Compound & Space group & System & Theory & Remark & Result & lab value \\
\hline
InBAsP & Pmn21, orthorhombic & (001) plane strained biaxially by -2.4% & PET-OMAD-S+D3(BJ) (machine-learned potential) & - & strain energy per atom 10.26 meV atom⁻¹; average in-plane stress (tensile positive) -3.861 GPa & - \\
GaB5N5P & Amm2, orthorhombic & - & PBE+D3 & doubtful: it includes the strain energy of another functional's geometry & E_f -0.61 eV/atom & - \\
NiPt & R-3m, rhombohedral & P = 1.5 GPa & DFT-PBE & - & magnetic moment 0.50 μ_B/atom & Ni0.5Pt0.5 (alloy, Fm-3m) at ambient pressure: saturation moment per atom = 0.22 μB (average moment per atom) \\
rock-salt indium nitride & - & - & DFT-PBEsol & - & volume per atom 12.5 Å³ per atom & InN (P63mc): volume = 15.39 Å³/atom (diffraction) \\
MgZrRuSn & F-43m & - & DFT-r2SCAN & - & D(E) averaged from about 0.2 eV below to about 0.2 eV above E_F 0.387 states/eV per atom; avg. Fermi velocity v_F 3.311 10⁵ m/s & - \\
wurtzite InAs & P63mc & - & PET-OMat-S+D3(BJ) (machine-learned potential) & - & C44 20.99 GPa; ν (Hill average) 0.298; estimated Vickers hardness (empirical correlation) 3.718 GPa; v_L (polycrystal) 3.941 km/s; transverse wave speed c_T in a polycrystalline solid 2.115 km/s; θ_D from elastic constants 229.9 K & InAs (F-43m): Poisson's ratio = 0.282 (isotropic average of measured elastic constants), longitudinal speed of sound = 4.35 km/s, transverse speed of sound = 2.35 km/s; InAs (sphalerite, F-43m): Vickers hardness = 3.3 GPa, Debye temperature = 249 K \\
ordered Hf0.5Ti0.5VO4 & C222, orthorhombic & - & DFT-r2SCAN & doubtful: it includes the strain energy of another functional's geometry & E_f -3.01 eV/atom & - \\
tin & P4/nmm, tetragonal & uniaxial strain ∥ [001]: +1% & DFT-PBEsol & - & volume per atom 26.3 Å³ per atom & unstrained Sn (I41/amd): volume = 27.06 Å³/atom (298 K, diffraction) \\
ordered Mg0.5Hg1.5GeSe4 & C2, monoclinic & (001) plane strained biaxially by +0.8% & PET-OMat-S (machine-learned potential) & - & strain energy per atom 0.715 meV atom⁻¹; average in-plane stress (tensile positive) 0.482 GPa & - \\
KBiHf2O6 & P4/mmm & - & DFT-PBEsol & doubtful & hole conductivity effective mass (directional harmonic mean) 1.683 m_e & - \\
FePtGe2 & P21, monoclinic & (001) plane strained biaxially by -2.4% & DFT-PBE & - & lattice constant a 4.675 angstrom; b 4.597 angstrom; c-axis lattice parameter 5.530 angstrom; ρ 11.07 g/cc; mean nearest-neighbour distance 2.444 angstrom; minimum first-shell distance around Fe 2.428 angstrom & - \\
ordered Ba0.5Sr0.5ZrO3 & Fm-3m, cubic & - & MACE-MPA-0+D3(BJ) (machine-learned potential) & - & shear modulus (VRH average) 90.05 GPa; aggregate Young's modulus Y (VRH) 227.3 GPa; C11 316.1 GPa; C12 80.66 GPa; C44 75.21 GPa; ν (Hill average) 0.262 & - \\
NaGa4 & I4/mmm & -0.5% uniaxial strain along [001] & AM05 & - & lowest zone-centre optic mode frequency (negative when imaginary) 46.38 cm-1 & - \\
Mn3Fe4Co & C2/m, monoclinic & - & DFT-PBEsol & - & lattice constant a 7.870 angstrom; b 5.537 angstrom; c-axis lattice parameter 5.587 angstrom; ρ 8.558 g/cc; mean nearest-neighbour distance 2.406 angstrom; β angle of the conventional unit cell 134.6 deg & - \\
ordered Ba0.5Sr0.5Bi3 & P4/mmm, tetragonal & uniaxial strain ∥ [100]: -3% & DFT-PBEsol & - & volume per atom 31.8 Å³ per atom & - \\
ordered Hf0.5Zr0.5O2 & Pc, monoclinic & (010) plane strained biaxially by +2% & DFT-PBEsol & - & volume per atom 11.3 Å³ per atom & - \\
PtSe & Fm-3m & - & PET-MAD-S 1.6 (machine-learned potential) & - & energy per atom referenced to the P42/m structure 295.5 meV atom⁻¹ & - \\
ScInGa2O6 & R3, rhombohedral & uniaxial strain ∥ [1-100]: -1% & DFT-PBEsol & - & lattice constant a 5.187 angstrom; c-axis lattice parameter 13.82 angstrom; ρ 6.068 g/cc; mean nearest-neighbour distance 1.966 angstrom; minimum first-shell distance around In 2.106 angstrom; longest In–X distance (X = first-shell neighbor) 2.254 angstrom & - \\
In3PSb2 & I4/mmm, tetragonal & P = 1 GPa & DFT (LDA) & - & D(E) averaged from about 0.2 eV below to about 0.2 eV above E_F 0.551 states/eV per atom & - \\
InGaAl2O6 & R3 & +3% uniaxial strain along [11-20] & DFT-PBEsol & - & c-axis lattice parameter 13.26 angstrom; ρ 5.644 g/cc; mean nearest-neighbour distance 1.916 angstrom; minimum first-shell distance around Al 1.868 angstrom; longest Al–X distance (X = first-shell neighbor) 2.038 angstrom; average Poisson strain -0.803 % & - \\
Cu4SiCS6 & C2, monoclinic & - & DFT-PBEsol & - & E_f -0.13 eV/atom & - \\
NbW2MoS8 & P3m1, trigonal & (0001) plane strained biaxially by +2% & GFN1-xTB (tight binding) & - & volume per atom 17.6 Å³ per atom & - \\
W6PtCo & Pm-3, cubic & - & revPBE & - & D(E) averaged from about 0.2 eV below to about 0.2 eV above E_F 1.031 states/eV per atom; spin polarisation of the electronic states near the Fermi level -14.49 %; highest spin magnetic moment among all atomic sites 1.069 Bohr magnetons & - \\
Sr2HfFeO6 & Fm-3m & - & DFT (LDA) & - & D(E) averaged from about 0.2 eV below to about 0.2 eV above E_F 0.374 states/eV per atom; spin polarisation of the electronic states near the Fermi level -99.99 %; highest spin magnetic moment among all atomic sites 1.721 Bohr magnetons & - \\
FeCoNi2 & Pmm2, orthorhombic & (001) plane strained biaxially by -3% & MEAM (force field) & - & strain energy per atom 19.86 meV atom⁻¹; average in-plane stress (tensile positive) -9.822 GPa & - \\
Ge3Si5 & Amm2 & -1% biaxial strain in the (100) plane & SevenNet-0 (machine-learned potential) & - & strain energy per atom 1.909 meV atom⁻¹; average in-plane stress (tensile positive) -1.456 GPa & - \\
CuGaW2O8 & C2/c & -1% biaxial strain in the (100) plane & DFT-r2SCAN & - & longest W–X distance (X = first-shell neighbor) 2.175 angstrom; lattice strain Δd/d_0 of the (100) planes 1.009 % & - \\
Sc2Ge2Te5 & P-3m1, trigonal & - & DFT (LDA) & - & hole conductivity effective mass (directional harmonic mean) 0.747 m_e & - \\
ordered W0.5Mo0.5Al5 & P312, trigonal & (10-10) plane strained biaxially by +1% & EAM (force field) & - & strain energy per atom 1.020 meV atom⁻¹; average in-plane stress (tensile positive) 0.953 GPa & - \\
ordered Mg0.5Hg0.5Ac2Ge & R-3m, rhombohedral & - & DFT-PBEsol & - & volume per atom 30.1 Å³ per atom & - \\
SrZn2Ge2 & I4/mmm, tetragonal & (001) plane strained biaxially by +2% & SevenNet-0 (machine-learned potential) & - & strain energy per atom 2.451 meV atom⁻¹; average in-plane stress (tensile positive) 0.909 GPa & - \\
mercury thiogallate & P1, triclinic & - & DFT-PBEsol & - & energy per atom referenced to the I-4 atomic arrangement 35.71 meV atom⁻¹ & - \\